We ran EV93 on Li2C2N2SeS in P1 (P1 order with 67% unlike pairs) and found that its mean electronic relative permittivity is 2.484 and its long-wavelength refractive index (mean over directions) is 1.576.
We ran PET-MAD-S 1.6 (machine-learned potential) on Al2SbAsS6Se2 in P1 and found that its volume is 26 Å³ per atom.
We ran PET-MAD-S 1.6 (machine-learned potential) on ScWO₄ in I4₁/a, No. 88 and found that its elastic constant C11 is 251.2 GPa, its elastic constant C12 is 164.7 GPa, its elastic constant C13 is 88.09 GPa, its elastic constant C33 is 240.9 GPa and its elastic constant C44 is 16.59 GPa.
When α-O in C2/m is calculated with MN15-L, the net magnetic moment is 1.0 μB per atom.
When chalcopyrite silver gallium telluride is calculated with r2SCAN, the density is 5.862 g/cm³, the mean distance to the nearest neighbour is 2.678 Å, the lattice constant a is 6.356 Å, the lattice constant c is 12.14 Å and the mean distance from the Te site to its 4 nearest neighbours is 2.713 Å. Experimentally, it has a density of 6.05 g/cm³ (chalcopyrite, X-ray) and a = 6.288, c = 11.94 Å.
When BaCuNiF₆ in C2, No. 5 is calculated with sX-LDA, the reflectance at 589 nm is 2.431 %, the refractive index at 589 nm is 1.369, the extinction coefficient at 589 nm is 0.000, the refractive index at 193 nm is 1.411 and the extinction coefficient at 193 nm is 0.000.
We ran PBEsol on TaNi2P2 in P-3m1 and found that its density of states within about 0.2 eV of the Fermi level is 0.543 states/eV per atom.
When lanthanum titanium trioxide in P6₃/mmc, No. 194 is calculated with LDA (remark: doubtful), the density of states within about 0.2 eV of the Fermi level is 0.453 states/eV per atom.
When LaLuPBi in R3m is calculated with MACE-MPA-0 (machine-learned potential) (remark: without LO-TO splitting), the highest zone-center phonon frequency is 223 cm⁻¹.
When La2Ir4GeSi3 in P-4m2 (-3.6% biaxial strain in the (001) plane) is calculated with PBEsol, the volume is 17 Å³ per atom.
We ran PBE0 on strontium hexaboride in Pm3̄m, No. 221 (-0.75% uniaxial strain along [110]) and found that its calculated band gap is 1.1 eV. As measured, unstrained SrB6 (cubic hexaboride (CaB6 type), Pm-3m) has a band gap of 1.0 eV (20 K, ARPES).
When MnIrO4 in P21 (on the lattice of MnCoO4) is calculated with r2SCAN+D3(BJ), the net magnetic moment is 0.5 μB per atom.
We ran PBEsol on AlAgF6 in R-3 and found that its volume is 12 Å³ per atom.
We ran HSE06 on Ti₃NbAl₁₂ in Im3̄m, No. 229 and found that its calculated band gap is 0.0 eV.
We ran PBEsol on PtGeTe in Pca21 and found that its shear modulus (Hill average) is 68.96 GPa, its Young's modulus (Hill average) is 174.8 GPa, its Poisson's ratio (Hill average) is 0.268, its longitudinal speed of sound in a polycrystal is 4.504 km/s, its transverse speed of sound in a polycrystal is 2.537 km/s and its elastic Debye temperature is 307.4 K.
When ordered Hf₀.₅Ti₁.₅SiC₃ in P3m1, No. 156 (+2.4% uniaxial strain along [11-20], other dimensions held) is calculated with r2SCAN (remark: doubtful), the mean electron effective mass is 0.82 electron masses.